First-principles data

Compound  Space group  observed  Method  Atomic volume [Å³/atom]
3R-silver aluminate  -  AgAlO2 (P63/mmc): volume 11.09 Å³/atom (diffraction)  HSE12  10.9
W2Ru  Cmmm  -  HSE  15.1